DFT results

MEAM (force field) run on CsCl-type LiMg finished: atomic volume = 19.8 Å³ per atom
PBEsol run on MgZnSSe in P3m1 finished: atomic volume = 22.5 Å³ per atom
PBEsol run on MgVAsO6 in Cm finished: atomic volume = 12.4 Å³ per atom
PET-MAD-S 1.6 (machine-learned potential) run on ScBAs2 in Cm, -1.5% biaxial strain in the (001) plane finished: atomic volume = 17.2 Å³ per atom
GFN1-xTB (tight binding) run on Ti₂CN in Cmmm, No. 65 finished: atomic volume = 9.5 Å³ per atom
MACE-MPA-0+D3(BJ) (machine-learned potential) run on LiAsO₂ in P4mm, No. 99 (remark: doubtful: it relaxed to a cell whose proportions differ from the given one's by over 8%) finished: atomic volume = 13.3 Å³ per atom
PBEsol run on NbCrMo in P3m1, No. 156 finished: atomic volume = 14.7 Å³ per atom
PET-OMat-S (machine-learned potential) run on LuYO₃ in P3m1, No. 156 finished: atomic volume = 13.2 Å³ per atom
EAM (force field) run on antifluorite Mg₂Pb, at a pressure of 4 GPa finished: atomic volume = 27.6 Å³ per atom [measured: Mg2Pb (Fm-3m) at ambient pressure: volume = 26.62 Å³/atom (diffraction)]
PET-MAD-S 1.6 (machine-learned potential) run on Sn₄GeC₃ in P-43m, No. 215 finished: atomic volume = 18.8 Å³ per atom
revPBE run on α-Ga₂O₃ in R-3c, No. 167 finished: atomic volume = 10.4 Å³ per atom [measured: Ga2O3 (C2/m): volume = 10.44 Å³/atom (273 K, diffraction)]
PET-MAD-S 1.6 (machine-learned potential) run on CdZn5O6 in Cm finished: atomic volume = 12.5 Å³ per atom
PBEsol run on CdBi₂ in I4₁22, No. 98 finished: atomic volume = 33.1 Å³ per atom
PBEsol run on Mn₃Fe₅ in Cmm2, No. 35, at a pressure of 6 GPa finished: atomic volume = 10.5 Å³ per atom
GFN1-xTB (tight binding) run on 8H-SiC in P63mc, -0.75% biaxial strain in the (0001) plane finished: atomic volume = 11.1 Å³ per atom [measured: unstrained SiC (8-layer polytype, P63mc): volume = 10.34 Å³/atom (diffraction)]
MACE-MPA-0 (machine-learned potential) run on MgHgSe10 in C2/m finished: atomic volume = 27.0 Å³ per atom
r2SCAN run on YAlN₂ in P4/mmm, No. 123 finished: atomic volume = 12.1 Å³ per atom
PBE run on RbScO₂ in P6₃/mmc, No. 194, -3% isotropic strain within the (0001) plane finished: atomic volume = 14.3 Å³ per atom [measured: unstrained RbScO2 (P63/mmc): volume = 14.63 Å³/atom (diffraction)]
MACE-MPA-0 (machine-learned potential) run on LaYTi₂O₆ in Fm-3m, No. 225 finished: atomic volume = 12.1 Å³ per atom
PBEsol run on Ba₂TiSnO₆ in Fm-3m, No. 225, at a pressure of 6 GPa finished: atomic volume = 12.8 Å³ per atom
PBEsol run on InGaAlN₃ in P3m1, No. 156, uniaxial [0001] strain of +3.6% finished: atomic volume = 12.6 Å³ per atom
PET-MAD-S 1.6 (machine-learned potential) run on SrCaPI in P4/mmm finished: atomic volume = 31.2 Å³ per atom
SevenNet-l3i5 (machine-learned potential) run on Sn₂GeSi₃N₈ in Pm, No. 6 finished: atomic volume = 13.0 Å³ per atom
PBE run on SnP3 in R-3m finished: atomic volume = 21.6 Å³ per atom [measured: volume = 20.65 Å³/atom (diffraction)]
PET-OMat-S (machine-learned potential) run on HfZrSnO₆ in P3m1, No. 156 finished: atomic volume = 11.2 Å³ per atom
GFN1-xTB (tight binding) run on ZrMoS5 in Pm, at 2 GPa finished: atomic volume = 22.2 Å³ per atom
rigid-ion Morse (force field) run on BaSrZr2O6 in Imm2, -1.2% uniaxial strain along [001] finished: atomic volume = 14.5 Å³ per atom
PBEsol run on Ti₃MoSi₃Ge in Pm, No. 6, -1% isotropic strain within the (001) plane finished: atomic volume = 14.5 Å³ per atom
PET-OMat-S (machine-learned potential) run on GaAlO3 in Cm, +2% biaxial strain in the (100) plane finished: atomic volume = 10.5 Å³ per atom
LDA run on CdSnAs₂ in P3m1, No. 156, at a pressure of 2 GPa finished: atomic volume = 26.3 Å³ per atom
PET-OMAD-S+D3(BJ) (machine-learned potential) run on AlB₃N₄ in C2/m, No. 12, at a pressure of 2 GPa finished: atomic volume = 8.9 Å³ per atom
rigid-ion Morse (force field) run on cubic BaTiO₃, +1% isotropic strain within the (111) plane finished: atomic volume = 13.0 Å³ per atom [measured: unstrained BaTiO3 (Pm-3m): volume = 12.89 Å³/atom (diffraction)]